First-principles data

In experiments on FePS3 (C2/m), the highest zone-centre phonon is 579 cm⁻¹ (single crystal, 295 K, Raman). At the DFT (LDA) level, FePS3 [#12] (remark: without LO-TO splitting) shows a highest Γ-point phonon frequency of 476 cm⁻¹.